Simulation summary

Compound; Symmetry; Case; Theory; Remark; Result; experiment
HfTi2VO8 (hafnium titanium vanadium oxide); #3; -; HSE06 hybrid DFT; -; largest spin moment on one atom 0.769 μB; -
TlMn4SbO9; #12; -; PBE+U; -; largest spin moment on one atom 4.010 μB; -
CrGeTe3; R-3; on the lattice of CrSiTe3; rev-vdW-DF2; -; largest spin moment on one atom 2.992 μB; unstrained CrGeTe3 (layered van der Waals crystal, ferromagnetic, R-3): ordered moment = 3 μB (single crystal, for Cr, 10 K, magnetization)
BaMnO3 (barium manganese oxide); #186; -; WC; -; largest spin moment on one atom 2.695 μB; BaMnO3 (P63/mmc): ordered moment = 1.31 μB (for Mn, 1.7 K, neutron powder diffraction)
grattarolaite (Fe3PO7); #160; -1.5% biaxial strain in the (0001) plane; GGA-PBEsol; not the ground state; "largest spin moment on one atom 3.694 μB; energy relative to the unstrained cell 2.565 meV/atom; mean in-plane stress, positive in tension -2.263 GPa"; unstrained Fe3PO7 (rhombohedral, non-centrosymmetric, R3m): ordered moment = 4.3 μB (powder, for Fe)
RbK3EuBr6 (rubidium potassium europium bromide); #167; -; PBE+U; -; largest spin moment on one atom 6.740 μB; -
LiInV2O7 (lithium indium vanadium oxide); #5; -; r2SCAN meta-GGA; -; largest spin moment on one atom 0.000 μB; -
Cu2MnNiF7 (copper manganese nickel fluoride); #74; -; PBE+U; -; largest spin moment on one atom 4.510 μB; -
KCrO2F; #11; -; r2SCAN meta-GGA; -; largest spin moment on one atom 2.070 μB; -
Eu3Al2P4; C2/c; -; PBE+U; -; largest spin moment on one atom 6.730 μB; -
Na2ZnMnF7 (sodium zinc manganese fluoride); #74; -; r2SCAN meta-GGA; -; largest spin moment on one atom 3.750 μB; -
LiCrS2; C2/m; +1.6% biaxial strain in the (001) plane, other dimensions held; HSE06 hybrid DFT; -; largest spin moment on one atom 2.996 μB; unstrained LiCrS2 (P-3m1): ordered moment = 2.26 μB (for Cr, powder neutron diffraction)
NaNi5O6 (sodium nickel oxide); #12; -; r2SCAN meta-GGA; -; largest spin moment on one atom 1.580 μB; -
Sr3YVO6 (strontium yttrium vanadium oxide); #15; -; r2SCAN meta-GGA; -; largest spin moment on one atom 1.760 μB; -
Cs3CrO3 (cesium chromium oxide); #198; -; PBE+U; -; largest spin moment on one atom 2.850 μB; -
NiAs-type CrSe; -; -; HSE06 hybrid DFT; not the ground state; largest spin moment on one atom 3.943 μB; ordered moment = 2.9 μB (powder, for Cr, in the basal plane, neutron diffraction)